DFT results

* LaAgTiO4 (P4/nmm): r²SCAN + SOC Seebeck coefficient Sa of the undoped material at 900 K -491 μV/K, Seebeck coefficient along c at zero doping and T = 900 K -868 μV/K
* Fe–W–P amorphous alloy (75 at.% Fe, 7 at.% W and 18 at.% P): r²SCAN (remark: a learned potential made the glass) Young's modulus E 138.020 GPa
* Ag₂F₈Ir (C2/m, #12), Ir-193 Mossbauer data: r²SCAN+rVV10 QS(Ir) 3.91 mm/s, principal component of the electric field gradient at the iridium site 25.0 ×10²¹ V/m², EFG asymmetry parameter η at the Ir site 0.29
* rhombohedral Sb₂TeSe₂(0001)/monoclinic As₂Te₃(001) stack: r²SCAN+rVV10 with HSE06 band edges (remark: this method missed its lab check) conduction band offset Ec(Sb₂TeSe₂) − Ec(As₂Te₃) -0.53 eV
* Eu2RuH6 (Fm-3m): r²SCAN+U TC 42 K, TMF 52 K, Curie–Weiss temperature 52 K, width of the magnon spectrum 5.8 meV, spin-wave stiffness constant D 13 meV Å², exchange stiffness A 0.68 pJ/m [lab value: Curie temperature = 28 K (for Eu, of the Eu moments), Curie-Weiss temperature = 43 K (Sr2RuH6 type, powder, Curie-Weiss fit 85-296 K, Faraday method susceptibility)]
* BaLa2 (I4/mmm): r²SCAN volume 46 Å3/atom
* CaGe₂IrLa (C2/m, #12), Ir-193 Mossbauer data: r²SCAN QS(Ir) 2.61 mm/s, principal component of the electric field gradient at the iridium site 16.9 ×10²¹ V/m², EFG asymmetry parameter η at the Ir site 0.02
* Ag₂CdS₂Se₂Sn (Fmm2, #42): r²SCAN+rVV10 RMS atomic displacement (Ag, a axis, 298 K) 0.262 angstrom, √⟨u_b²⟩ of Ag at 298 K 0.209 angstrom, square root of the c-axis mean-square displacement (MSD) of Ag at 298 K 0.225 angstrom, RMS atomic displacement (Cd, a axis, 298 K) 0.148 angstrom, √⟨u_b²⟩ of Cd at 298 K 0.159 angstrom, square root of the c-axis mean-square displacement (MSD) of Cd at 298 K 0.176 angstrom
* R-3m Bi2GeTe4(0001) on Fm-3m Ar(111): r²SCAN+rVV10 with HSE06 band edges (remark: this method missed its lab check) conduction band offset Ec(Bi₂GeTe₄) − Ec(Ar) -4.34 eV
* BrHK₂O (P2₁/m, #11), Ba incorporated on the K sublattice, site 2e, (x, y, z) = (0.21, 0.25, 0.97), μ limit with the lowest defect E_form: r²SCAN with HSE06 band edges (remark: further charges may be stable) defect formation energy at mid-gap -0.33 eV
* hexagonal Tb(10-10)/cubic GaAs(100): r²SCAN+rVV10 (remark: this method failed a lab check: work of separation) work of separation per unit area 2.60 J m-2
* CoGaRuZn (I-4m2, #119): r²SCAN + SOC magnetocrystalline anisotropy constant -0.62 MJ/m³, magnetic anisotropy ΔE -0.20 meV per magnetic atom
* Mn2VO3(PO4) (Cm): r²SCAN+U √⟨u²⟩ per Cartesian component for Mn at 298 K 0.086 angstrom, √⟨u²⟩ per Cartesian component for V at 298 K 0.077 angstrom, √⟨u²⟩ per Cartesian component for P at 298 K 0.076 angstrom, √⟨u²⟩ per Cartesian component for O at 298 K 0.102 angstrom
* HfAuSi (Cmcm), 197Au Mössbauer spectrum: r²SCAN QS(Au) -0.69 mm/s, principal component of the electric field gradient at the gold site -5.82 ×10²¹ V/m², EFG asymmetry parameter η at the Au site 0.89
* Cr₂Ir₉Ru (P4/mmm, #123): r²SCAN + SOC orbital moment per Cr atom (M ∥ a) 0.058 μ_B
* HgMnO₆Te (P312, #149): r²SCAN + SOC orbital moment per Mn atom (M ∥ c) -0.017 μ_B, orbital magnetic moment of manganese with spins along [1 −1 0] -0.017 μ_B